DFT results

Q: What does HISS give for NiAs-type AuSn (uniaxial strain ∥ [1-100]: +2%) (remark: doubtful: the k-mesh, or the interpolation on it, may be too coarse; without LO-TO splitting)?
A: The highest-frequency Γ mode without LO–TO splitting is 159 1/cm.

Task: estimate the r²SCAN result for O5Sc2Sr2 in C2/m (P = 5 GPa) (remark: without LO-TO splitting).
Answer: highest-frequency Γ mode without LO–TO splitting 601 1/cm

Task: estimate the PBE0 result for ordered Ba0.8Ca0.2Te in I4/mmm ((110) biaxial strain, ε = +1.6%) (remark: without LO-TO splitting).
Answer: highest-frequency Γ mode without LO–TO splitting 155 1/cm

Q: What does GGA-PBEsol give for Ta3TiN2 in P3m1 (remark: without LO-TO splitting)?
A: The highest-frequency Γ mode without LO–TO splitting is 601 1/cm.

Q: What does GGA-PBEsol give for AsCTi2 in R-3m (remark: without LO-TO splitting)?
A: The highest-frequency Γ mode without LO–TO splitting is 601 1/cm.

Q: What does r²SCAN+D3(BJ) give for Ba3MoO6 in C2/m ((010) biaxial strain, ε = +1%) (remark: without LO-TO splitting)?
A: The highest-frequency Γ mode without LO–TO splitting is 759 1/cm.

Task: estimate the r²SCAN+D3(BJ) result for SSeSi in C2/m (P = 4 GPa) (remark: without LO-TO splitting).
Answer: highest-frequency Γ mode without LO–TO splitting 592 1/cm

Measurements on P (orthorhombic A17 black phosphorus, Cmce) at ambient pressure find a highest zone-centre phonon of 467 cm⁻¹ (Raman).
Task: estimate the HSE06+D3 result for phosphorus in R-3m (P = 2 GPa) (remark: without LO-TO splitting).
Answer: highest-frequency Γ mode without LO–TO splitting 630 1/cm

Task: estimate the GGA-PBEsol result for IMnO2Sb in P21/m (at the lattice parameters of CdSbO2I) (remark: without LO-TO splitting).
Answer: highest-frequency Γ mode without LO–TO splitting 495 1/cm

Task: estimate the rigid-ion Morse (force field) result for ordered ZnSn0.5Si0.5O3 in R3 (remark: without LO-TO splitting).
Answer: highest-frequency Γ mode without LO–TO splitting 860 1/cm

Task: estimate the GGA-PBEsol result for NRuV3 in Pm-3m (remark: without LO-TO splitting).
Answer: highest-frequency Γ mode without LO–TO splitting 745 1/cm

Task: estimate the GGA-PBEsol result for Fe2PbTi in Fm-3m (remark: without LO-TO splitting).
Answer: highest-frequency Γ mode without LO–TO splitting 248 1/cm

Q: What does GGA-PBEsol give for AlGa5P4Sb2 in Pmm2 ((001) biaxial strain, ε∥ = +1.5%, ε⊥ = 0) (remark: without LO-TO splitting)?
A: The highest-frequency Γ mode without LO–TO splitting is 392 1/cm.

Task: estimate the GGA-PBEsol result for F3MgTl fluoroperovskite (remark: without LO-TO splitting).
Answer: highest-frequency Γ mode without LO–TO splitting 390 1/cm

Task: estimate the Stillinger-Weber (force field) result for CdZn3Se2Te2 in Pm (remark: without LO-TO splitting).
Answer: highest-frequency Γ mode without LO–TO splitting 305 1/cm

Q: What does GGA-PBEsol give for Bi3Sr2 in Immm (remark: without LO-TO splitting)?
A: The highest-frequency Γ mode without LO–TO splitting is 127 1/cm.

Q: What does r²SCAN give for YZrAl4 in F-43m (remark: without LO-TO splitting)?
A: The highest-frequency Γ mode without LO–TO splitting is 439 1/cm.

Task: estimate the GGA-PBEsol result for In3Ga2P4Sb in R3m (+0.8% biaxial strain in the (0001) plane) (remark: without LO-TO splitting).
Answer: highest-frequency Γ mode without LO–TO splitting 349 1/cm

Task: estimate the PET-OMat-S (machine-learned potential) result for BaMnGe in P4/nmm (-3% biaxial strain in the (100) plane, other dimensions held) (remark: without LO-TO splitting).
Answer: highest-frequency Γ mode without LO–TO splitting 252 1/cm

Task: estimate the rVV10 result for S5SeSn2Zr in P3m1 (remark: without LO-TO splitting).
Answer: highest-frequency Γ mode without LO–TO splitting 326 1/cm

Q: What does GGA-PBEsol give for GaSc2In2N5 in C2/m (remark: without LO-TO splitting)?
A: The highest-frequency Γ mode without LO–TO splitting is 600 1/cm.

Task: estimate the GGA-PBEsol result for strontium metavanadate in C2/m (P = 6 GPa) (remark: without LO-TO splitting).
Answer: highest-frequency Γ mode without LO–TO splitting 911 1/cm

Q: What does PET-MAD-S 1.6 (machine-learned potential) give for ordered Ge2.5Sn1.5C3 in Cm (remark: without LO-TO splitting)?
A: The highest-frequency Γ mode without LO–TO splitting is 1232 1/cm.

Task: estimate the PET-OMat-S (machine-learned potential) result for Mg4CdZnO6 in P-3m1 (remark: without LO-TO splitting).
Answer: highest-frequency Γ mode without LO–TO splitting 618 1/cm